{"compound": "CdHg2ZnTe4", "space_group": "P-4m2", "system": "-2% biaxial strain in the (110) plane", "method": "r2SCAN meta-GGA", "volume [A^3/atom]": 33.1}
{"compound": "NbS2", "space_group": "P63/mmc", "method": "HSE06+D3(BJ)", "remark": "without LO-TO splitting", "highest optical phonon frequency at Γ [cm^-1]": 448, "lab value": "NbS2 (3-layer polytype, R3m): highest zone-centre phonon = 450 cm⁻¹ (Raman spectroscopy)"}